Compound; Space group; Theory; Volume [A^3/atom]; lab value
AuCu; No. 59; DFT (PBEsol); 14.3; AuCu (P4/mmm): volume 14.39 Å³/atom (diffraction)